{"compound": "A15 V3Pt", "space_group": "Pm-3n", "method": "HSE", "electronic density of states near the Fermi level (within about 0.2 eV) [states/eV per atom]": 0.934}
{"compound": "TaPd2Cu", "space_group": "I4/mmm, tetragonal", "method": "GGA-PBEsol", "lowest zone-center optical phonon frequency (negative if imaginary) [1/cm]": 142.6, "ab-plane electron-phonon resistivity at 300 K [μΩ cm]": 25.65, "c-axis ρe-ph at 300 K [μΩ cm]": 40.50, "λe-ph": 0.224, "mean free path of electrons at 300 K [nm]": 9.420}
{"compound": "ScPdGa", "space_group": "Cmcm, orthorhombic", "method": "GGA-PBEsol", "bulk modulus K [GPa]": 118}
{"compound": "L12 Pd3Sn", "system": "+1.5% biaxial strain in the (111) plane", "method": "DFT-LDA", "atomic volume [Å^3/atom]": 15.5, "measured": "unstrained Pd3Sn (Pm-3m): volume = 15.71 Å³/atom (diffraction)"}
{"compound": "Pb6CdSTe6", "space_group": "R3m, rhombohedral", "method": "MACE-MPA-0 (machine-learned potential)", "lowest zone-center optical phonon frequency (negative if imaginary) [1/cm]": 15.92}
{"compound": "CaYPd2", "space_group": "P4/mmm, tetragonal", "method": "HSE", "Debye temperature from elastic wave velocities [K]": 243.0}
{"compound": "MgPb2SnTe4", "space_group": "C2/m", "system": "at 3 GPa", "method": "r²SCAN", "lowest zone-center optical phonon frequency (negative if imaginary) [1/cm]": 46.92}
{"compound": "BaSr3Zn2", "space_group": "P4mm", "system": "+2% uniaxial strain along [001]", "method": "SevenNet-0 (machine-learned potential)", "remark": "without LO-TO splitting", "highest-frequency Γ mode without LO–TO splitting [1/cm]": 106}
{"compound": "NaLiSrBr4", "space_group": "Cm", "system": "at 4 GPa", "method": "HSE06+BSE", "lowest direct exciton binding energy [eV]": 0.779, "refractive index n at 589 nm with electron-hole interaction": 1.995}
{"compound": "RbPN2", "space_group": "Fd-3m", "method": "rVV10", "Poisson's ratio (Hill)": 0.224, "longitudinal wave velocity of the polycrystalline aggregate [km/s]": 8.443, "vt (polycrystal) [km/s]": 5.036, "Debye temperature from elastic wave velocities [K]": 697.8}
{"compound": "Sn3TeSe5", "space_group": "R3", "system": "+1.5% biaxial strain in the (0001) plane, other dimensions held", "method": "r2SCAN+rVV10", "lowest zone-center optical phonon frequency (negative if imaginary) [1/cm]": 58.58}
{"compound": "NaLa2AgTe4", "space_group": "P2/m, monoclinic", "method": "r²SCAN", "remark": "doubtful", "hole conductivity effective mass (directional harmonic mean) [m₀]": 0.562}